Simulation summary

We ran PBEsol on Ge$_4$TaV [Pmc2$_1$] and found that its atomic volume is 16 Å³/atom.
We ran LDA on Mn2As [P4/nmm] (-2.4% uniaxial strain along [110]) and found that its total magnetic moment per atom is 1.6 Bohr magnetons per atom.
When ordered Zn$_{0.5}$Hg$_{0.5}$S$_{0.5}$Te$_{0.25}$Se$_{0.25}$ [Pm] (-1.5% biaxial strain in the (001) plane) is calculated with PBE, the longest S bond length in the first coordination shell is 2.612 Å and the relative change in the (001) interplanar spacing is 1.428 %.
We ran PBEsol on ordered Cd$_{0.25}$Hg$_{0.25}$Zn$_{0.5}$Te [I$\bar{4}$] (+0.75% uniaxial strain along [110]) and found that its calculated E$_g$^dir is 0.459 eV.
We ran r2SCAN on BaPbSn2O6 [P4/mmm] and found that its atomic volume is 14 Å³/atom.
When PbSSeZn [Pmm2] is calculated with MACE-MPA-0 (machine-learned potential), the atomic volume is 29 Å³/atom.
We ran PET-OMat-S (machine-learned potential) on Mg3CdGe2Si2N8 [P1] and found that its bulk modulus B is 154 GPa.
When BiFeO$_3$ [R3m] is calculated with PBEsol, the atomic volume is 12 Å³/atom. Experiment gives BiFeO3 (R3c) a volume of 12.47 Å³/atom (295 K, diffraction).
We ran MS2 on CaF2-type CoSi$_2$ and found that its DOS within ~0.2 eV of E$_F$ is 0.331 states/eV per atom and its avg. Fermi velocity v$_F$ is 7.680 10⁵ m/s.
When AsNbO$_4$ [Cmcm] is calculated with PBE, the ΔE$_f$ is -2.0 eV per atom.
We ran MACE-MPA-0 (machine-learned potential) on Nb4CN3 [Amm2] (P-6m2 order) and found that its atomic volume is 11 Å³/atom.
When C$_3$PbSi$_2$ [I$\bar{4}$m2] is calculated with PET-OMat-S (machine-learned potential), the minimum optical phonon frequency ω$_{min}$ at the Γ point (imaginary modes negative) is 136.9 cm⁻¹.
We ran MACE-MPA-0 (machine-learned potential) on Si7C4Ge3 [Imm2] (-1.2% biaxial strain in the (001) plane) and found that its atomic volume is 14 Å³/atom.
When ordered CdSi$_{0.5}$Ge$_{0.5}$O$_3$ [R3] is calculated with PET-MAD-S 1.6 (machine-learned potential), the Voigt–Reuss–Hill shear modulus is 64.75 GPa, the isotropic Young's modulus in the Voigt–Reuss–Hill (VRH) scheme is 174.1 GPa, the second-order elastic constant C$_{11}$ is 353.0 GPa, the second-order elastic constant C$_{12}$ is 156.3 GPa, the second-order elastic constant C$_{13}$ is 107.5 GPa and the second-order elastic constant C$_{33}$ is 260.5 GPa.
When a 2D slab of HfTe$_4$W is calculated with HSE06 (remark: doubtful: the step to a band edge, which was taken from another method's bands, may not hold here), the valence band maximum below the vacuum level is 5.5 eV.
We ran PET-MAD-S 1.6 (machine-learned potential) on Mg [Fm-3m] and found that its bulk modulus B is 38 GPa. Experimentally, Mg (P63/mmc) has a bulk modulus of 35.4 GPa (300 K).
When ordered MoS$_{0.75}$SeTe$_{0.25}$ [Pm] is calculated with rev-vdW-DF2, the unit cell dimension a is 5.669 Å, the b-axis lattice constant is 3.280 Å, the cell parameter along the c axis is 12.91 Å, the crystallographic density D$_x$ is 6.388 g cm⁻³, the mean distance to the closest neighbouring atom is 2.481 Å and the β (conventional cell) is 90.67 °.
We ran PET-OMat-S+D3(BJ) (machine-learned potential) on AsB$_2$Ga$_2$PSb$_2$ [Pm] and found that its Debye temperature Θ$_D$ from the average sound velocity is 343.9 K.
When MgSe$_3$Zn$_2$ [P3m1] is calculated with WC, the calculated band gap is 1.3 eV.
We ran PBE on NbO$_8$Ta$_2$Ti [Cmmm] and found that its crystallographic density D$_x$ is 7.419 g cm⁻³, its mean distance to the closest neighbouring atom is 2.031 Å, its unit cell dimension a is 6.836 Å, its b-axis lattice constant is 6.907 Å, its cell parameter along the c axis is 5.979 Å and its Ta-site bond length averaged over the 6 nearest neighbours is 2.040 Å.
When NbRu$_2$Ti [Fm$\bar{3}$m] is calculated with PBEsol, the atomic volume is 15 Å³/atom.
We ran LDA on CdGe$_2$SiTe$_5$ [P3m1] (-2.4% biaxial strain in the (0001) plane, other dimensions held) (remark: doubtful) and found that its energy relative to the unstrained structure is 12.03 meV per atom.
We ran PBEsol on HfO$_6$PbSnTi [F$\bar{4}$3m] and found that its ΔE$_f$ is -2.5 eV per atom.
We ran PBEsol on Ga3V3N8 [Pm] (+1.5% uniaxial strain along [001]) and found that its calculated band gap is 0.6 eV.